Computed values

NbMoN2 [P-6m2, no. 187], at 7.5 GPa
functional: PBEsol
mean atomic volume: 10 Å^3/atom

LaAgZnAs2 [P3m1, no. 156], +5.4% shear strain between [1-100] and [0001]
functional: HSE06@PBE
calculated band gap E_g: 0.7 eV

2H-WSe2 [P63/mmc], +2% biaxial strain in the (0001) plane
functional: PBE+D3(BJ)
lattice constant a: 3.346 Å
c-axis length: 12.69 Å
density: 9.221 g/cm^3
mean nearest-neighbor separation: 2.549 Å
shortest Se–neighbor distance in the first coordination shell: 2.549 Å
maximum distance from Se to its first-shell neighbors: 2.549 Å
experiment: unstrained WSe2 (2H, P63/mmc): a = 3.282, c = 12.937 Å, density = 9.35 g/cm³

ScTaC2 [P63/mmc, no. 194]
functional: PET-OMat-S (machine-learned potential)
formation enthalpy: -0.6 eV/atom

MnZnO2 [P3m1, no. 156], +1.6% uniaxial strain along [1-100], other dimensions held
functional: MACE-MPA-0 (machine-learned potential)
remark: not the ground state
energy difference ΔE with respect to the unstrained lattice: 1.581 meV atom⁻¹
σ_uniaxial (tensile > 0): 2.361 GPa

diamond (carbon), -1% biaxial strain in the (001) plane
functional: LDA
remark: without LO-TO splitting
ω_max(Γ): 1361 1/cm
experiment: unstrained C (diamond, Fd-3m): highest zone-centre phonon = 1332 cm⁻¹ (single crystal, T2g, Raman)

ordered MoSe1.5Te0.5 [Imm2, no. 44]
functional: r2SCAN+D3(BJ)
calculated band gap E_g: 0.9 eV
experiment: MoSe1.5Te0.5 (alloy, P63/mmc): optical gap = 1.42 eV (1 layer, photoluminescence peak)

Sr2ZrSnO6 [P4/m, no. 83]
functional: PBE
remark: doubtful: it includes the strain energy of another functional's geometry
formation enthalpy: -2.7 eV/atom

ordered Mg0.5Zn0.5O [P3m1, no. 156], P3m1 order with 50% unlike pairs
functional: r²SCAN
mean atomic volume: 12 Å^3/atom

Mg3STe2 [P3m1, no. 156]
functional: PET-OMAD-S+D3(BJ) (machine-learned potential)
remark: without LO-TO splitting
ω_max(Γ): 365 1/cm

Ca2OsH6 [Fm-3m, no. 225], +2% biaxial strain in the (110) plane
functional: GW (G₀W₀@PBE)
calculated E_g^dir: 4.171 eV

RbAsF6 [R-3], at 3 GPa
functional: HSE06@PBE
calculated band gap E_g: 7.5 eV